Crystal	Space group	Case	Functional	Remark	Result	expt.
K3CoF6 (tripotassium hexafluorocobaltate)	Fm-3m	-	r2SCAN+U	-	volume 15.7 Å³ per atom	-
Pd2Ga	Pnma	-	DFT (LDA)	-	volume 13.9 Å³ per atom	volume 14.54 Å³/atom (diffraction)
LaRhO3	Pnma	temperature: 300	DFT (r2SCAN)	-	lattice thermal conductivity in its best direction at 300 K by the Boltzmann equation in r2SCAN 6.38 W/(m K); lattice thermal conductivity in r2SCAN at 300 K in the worst direction 5.84 W/(m K); ratio of the lattice thermal conductivity in r2SCAN at 300 K in the best direction to that in the worst 1.1; mean lattice thermal conductivity with one isotope of each element at 300 K by the Boltzmann equation in r2SCAN 6.12 W/(m K); mean width of the phonons, as a share of their frequency, in r2SCAN at 300 K 2.1 %; share of the lattice thermal conductivity that is tunnelling between modes at 300 K by the Boltzmann equation in r2SCAN 6 %	-
ScTiGe	P4/nmm	-	DFT (r2SCAN)	-	formation energy -0.80 eV per atom	-
ThSn	Fm-3m	-	r2SCAN+rVV10	-	magnetic moment 0.00 μB per atom	-
PbGeSe2	R3m	-	derived from perturbation theory for the dielectric response (r2SCAN)	-	largest principal refractive index 4.83; mean Born charge of Pb 4.81 e	-
HfTiBe2	Fm-3m	-	DFT (PBEsol)	-	logarithmic mean energy of the phonons that couple 18.5 meV; product of λ and the phonons' mean square energy 117 meV²	-
BaPd8P	Fm-3m	-	DFT (r2SCAN)	-	formation energy -0.28 eV per atom	-
DyH2	Fm-3m	-	DFT (r2SCAN)	4f moments left out	magnetic moment 0.00 μB per atom	-
IrZn2	P4/mmm	-	anisotropic Eliashberg theory in PBEsol	-	superconducting temperature by anisotropic Eliashberg theory 0.0 K	IrZn2 (phase not stated): superconducting temperature 0.78 K
CaPb2F6	P-62m	-	r2SCAN, of the electrons alone, at long wavelengths	-	refractive index 1.820; birefringence 0.040	-
Nb4NiSn2Si	I4/mcm	-	DFT (r2SCAN)	-	formation energy -0.40 eV per atom	-
LiCaFeAs2	P2/m	-	DFT (r2SCAN)	-	electron effective mass 1.58 electron masses	-
Cs6HTe2F	Fm-3m	-	r2SCAN+rVV10	-	lowest optical vibration at Γ 11 cm⁻¹; highest vibration at Γ, with the longitudinal shift 754 cm⁻¹	-
BaMg2RhH8	Pmmm	-	r2SCAN+rVV10	-	energy above competing phases 35 meV/atom; states at Fermi level 0.13 per eV per atom	-
CuZn2GaS4	I-4	-	DFT (r2SCAN)	-	formation energy -0.84 eV per atom	-
MgMnI6	R3	-	r2SCAN+rVV10	-	density 4.96 g/cm³; energy above competing phases 71 meV/atom; cohesive energy 2.44 eV/atom	-
BaGeP2	I-42d	-	DFT (r2SCAN)	-	magnetic moment 0.00 μB per atom	-
Na2TiSe2S	Pmmn	-	the Bethe-Salpeter equation (on r2SCAN's bands)	-	binding energy of the lowest singlet exciton by the Bethe-Salpeter equation 0.449 eV; height of the first bright exciton above the lowest singlet 2 meV; separation of the lowest singlet from the first that isn't dark 2 meV; total oscillator strength of the first bright exciton 1.62 per nm³; best-polarised oscillator strength of the first bright exciton 4.9 per nm³; height of the lowest singlet exciton above the lowest triplet 68.0 meV	-
ZnAsS3	C2/m	-	vdW-DF3-opt2	-	magnetic moment 0.00 μB per atom	-
NaLiRa2F6	P4/mmm	-	DFT (r2SCAN)	-	electronic permittivity 2.49	-
Na2HfF6 (sodium hexafluorohafnate(IV))	P-31m	-	DFT (PBEsol)	-	volume 14.0 Å³ per atom	-
α-BiBO	C2	-	hybrid DFT (HSE06)	-	theoretical band gap 5.42 eV	band gap 4.55 eV (single crystal)
CsLiMoO4 (lithium cesium molybdate)	Cm	-	r2SCAN+rVV10	-	theoretical least direct gap 5.00 eV	CsLiMoO4 (F-43m): optical gap 4.2 eV (single crystal, optical absorption edge)